Calculated properties

compound	space group	system	method	calculated smallest direct gap [eV]	experiment
La2SSe2	P-6m2, No. 187	-	HSE06@PBE	2.424	-
tetragonal barium tin tetrafluoride	-	-	r2SCAN+rVV10	3.897	-
Na2PtH6	Fm-3m, No. 225	-	TPSS	4.658	-
B2AsSb(11-20) slab	R3m, No. 160	slab thickness = 7.0 Å	PBE+D4	0.915	-
CdZnSSe(11-20) slab	R3m, No. 160	slab thickness = 6.0 Å	r²SCAN	2.239	Cd0.5Zn0.5S0.5Se0.5 (wurtzite, P63mc): band gap = 2.45 eV (film, 300 K, optical transmission)
Mg2ZnO3(0 0 1) slab	C2/m, No. 12	slab thickness = 11.3 Å	vdW-DF-C09	2.518	-
c-boron nitride(1 1 0) slab	-	slab thickness = 7.7 Å	GGA-PBEsol	2.983	BN (hexagonal (layered), P63/mmc): smallest direct gap = 6.42 eV (film, 300 K, photocurrent excitation spectroscopy)
rock-salt KCl	Fm-3m	(001) surface, 9.4 Å film	PBE0@PBE	6.987	bulk KCl (NaCl structure, Fm-3m): band gap = 8.5 eV (approximate value)
GaB2As3	Imm2, No. 44	-	PBE+D3	0.845	-
AlBN2(0 1 0) slab	Cm, No. 8	slab thickness = 5.4 Å	GGA-PBEsol	2.294	-
wulfenite (PbMoO4)	I41/a	(001) surface, 6.0 Å film	r2SCAN+rVV10	3.569	-
wurtzite LiBr	P63mc	(10-10) surface, 3.6 Å film	GGA-PBE	5.361	bulk LiBr (NaCl structure, Fm-3m): band gap = 7.6 eV